With PBEsol, we obtain for the (102) face of MgPt$_4$Sn$_7$ intermetallic (I$\bar{4}$2m, No. 121) a vacuum work function of 4.4 eV. Calculations on a (010)-oriented ordered RbMg$_{0.5}$Zn$_{0.5}$MnAs$_2$ surface (C222, No. 21) with r2SCAN yield a vacuum work function of 1.9 eV. Calculations on the (110) surface of Nb3Al2C (P4132) with r²SCAN+rVV10 yield a vacuum work function of 4.1 eV. With r2SCAN, we obtain for the (21$\bar{3}$1) face of WOs$_3$Ir$_3$ intermetallic (P6$_3$/m, No. 176) a vacuum work function of 5.2 eV. With r2SCAN, we obtain for a (2$\bar{1}$$\bar{1}$1)-oriented Ti$_6$ON$_2$ surface (P$\bar{3}$1m, No. 162) a vacuum work function of 4.0 eV. With r2SCAN, we obtain for the (10$\bar{1}$0) face of Y$_6$Pt$_7$Ag intermetallic (R$\bar{3}$, No. 148) a vacuum work function of 3.2 eV. With r2SCAN, we obtain for the (110) face of ScMg$_3$ intermetallic (Pm$\bar{3}$m, No. 221) a vacuum work function of 3.7 eV. Calculations on the (110) face of tantalum tungsten carbide (Ta$_5$W$_2$C$_5$) (I4/mmm, No. 139) with r2SCAN yield a vacuum work function of 4.1 eV. With r2SCAN, we obtain for the (110) face of LiAgAl$_6$ intermetallic (Fm$\bar{3}$m, No. 225) a vacuum work function of 4.0 eV. Calculations on a (0001)-oriented 1T-vanadium diselenide surface with r²SCAN+rVV10 yield a vacuum work function of 5.4 eV. Experiment gives VSe2 (P-3m1) a work function of 5 eV (film, 1 layer, 300 K, synchrotron photoemission). Calculations on the (041) surface of LuNiIn2 (Cmcm) (no spin) with r2SCAN yield a vacuum work function of 3.9 eV. With r2SCAN, we obtain for the (100) face of LaAgAl$_3$ intermetallic (I4mm, No. 107) a vacuum work function of 4.0 eV. With r2SCAN, we obtain for the (112) surface of Ti2Cu2GeSi (P4/nmm) a vacuum work function of 4.7 eV. Calculations on the (100) face of PdSn$_2$ intermetallic (Fm$\bar{3}$m, No. 225) with r2SCAN yield a vacuum work function of 4.5 eV. Calculations on the (211) surface of Ni2GaAl (Fm-3m) (no spin) with r2SCAN yield a vacuum work function of 4.6 eV. Calculations on the (150) face of YPd intermetallic (Cmcm, No. 63) with r2SCAN yield a vacuum work function of 3.1 eV. Calculations on the (01$\bar{1}$3) face of terbium zirconium nitride (Tb$_4$Zr$_2$N$_5$) (P$\bar{3}$m1, No. 164) with r2SCAN yield a vacuum work function of 2.5 eV. Calculations on the (421) face of Ti$_4$Re$_3$Pd intermetallic (P4/mmm, No. 123) with r2SCAN yield a vacuum work function of 4.0 eV. With r2SCAN, we obtain for a (210)-oriented A15 Mo$_3$Ga surface (Pm$\bar{3}$n, No. 223) a vacuum work function of 4.5 eV. Calculations on the (0001) surface of Ti8Si3N10 (R3m) with r2SCAN yield a vacuum work function of 5.1 eV. Calculations on the (110) face of Pd$_2$Cu$_3$Hg$_2$ intermetallic (I4mm, No. 107) with r2SCAN yield a vacuum work function of 4.6 eV. With PBEsol, we obtain for the (110) face of HfZn intermetallic (Cmcm, No. 63) a vacuum work function of 3.1 eV. With r2SCAN, we obtain for the (210) face of ZrIr$_2$Zn intermetallic (Fm$\bar{3}$m, No. 225) a vacuum work function of 4.0 eV. Calculations on the (210) surface of CoRhGa2 (Fm-3m) with PBEsol yield a vacuum work function of 4.6 eV.